| formula | symmetry | case | functional | remark | computed E$_{gap}$ [eV] | measured |
|---|---|---|---|---|---|---|
| CrBiSe$_2$ (chromium bismuth selenide) | R-3m | - | r²SCAN | - | 0.00 | - |
| C$_6$H$_6$N$_4$O$_2$ | P-1 | -3% isotropic strain within the (001) plane | HSE06+D3 | - | 3.87 | - |
| Na$_2$SiSe$_3$ | Cmc2$_1$ | - | HSE06 | - | 3.19 | - |
| PoBiBr | P3m1 | +1% uniaxial strain along [11-20] | HSE06+D3 | - | 1.22 | - |
| TaNbO$_4$ (tantalum niobium oxide) | Pmn2$_1$ | external pressure of 20 GPa | WC | - | 0.00 | - |
| Ga$_3$PAsSb | P3m1 | +1% strain applied along the [0001] axis | HSE06 | - | 0.27 | - |
| PtBiSe | Pmn21 | +2.25% shear strain between [001] and [100] | rSCAN | - | 0.00 | unstrained PtBiSe (pyrite type): band gap = 0 eV (a metal, no gap) |
| Rh-Co compound Rh$_8$Co | I4/mmm | external pressure of 6 GPa | PBEsol | - | 0.00 | - |
| Ni-Sn compound Ni$_3$Sn$_4$ | C2/m | - | SG4 | - | 0.00 | band gap = 0 eV (metallic, no gap) |
| Cu$_2$CdSe$_4$ (copper cadmium selenide) | I4$_1$/a | - | HSE06 | - | 0.00 | - |
| Co-Au compound Co$_4$Au | I4/m | spin-polarized, FM | HSE06 | - | 0.00 | - |
| Ti$_4$InSnC$_2$ (titanium indium tin carbide) | P-6m2 | - | GAM | - | 0.00 | - |
| AsOFCl$_2$ | P2$_1$/c | - | HSE06+D3(BJ) | - | 4.83 | - |
| MgNbFeAl | F-43m | on the lattice of MgNbRuAl | HSE06 | - | 0.90 | - |
| Cr$_4$VN$_3$ (chromium vanadium nitride) | P6$_3$/mmc | - | PBEsol | - | 0.00 | - |
| corundum-type Mg$_4$Nb$_2$O$_9$ | - | - | HSEsol | - | 5.31 | - |
| BiSbS$_4$ | P1 | P1 ordering, 50% unlike pairs | evGW@r²SCAN | doubtful: the step to a band edge, which was taken from another method's bands, may not hold here | 1.31 | - |
| brannerite-type zinc metavanadate | - | -3% isotropic strain within the (010) plane | vdW-DF-C09 | - | 2.09 | unstrained ZnV2O6 (C2/m): band gap = 2.09 eV (powder, diffuse reflectance) |
| Cd$_6$S$_5$Se | P31m | - | EV93 | - | 1.76 | - |
| Al$_2$PAs | R3m | -2.4% isotropic strain within the (10-10) plane | DSH | - | 1.96 | - |
| Hg$_2$Cd$_3$Se$_3$Te$_2$ | Cm | using the Hg$_2$Zn$_3$Se$_3$Te$_2$ cell parameters | HSE06 | - | 0.93 | - |
| Mg$_3$Al$_2$P$_4$ (magnesium aluminum phosphide) | C2/c | - | mTASK | - | 2.72 | - |
| H4Hg2P2BrCl | Pmm2 | - | SCAN+rVV10 | - | 2.86 | - |
| Fe-Ir-Zn compound FeIr$_2$Zn | P4/mmm | under biaxial strain of +3% in the (001) plane, other dimensions fixed | MVS | - | 0.00 | - |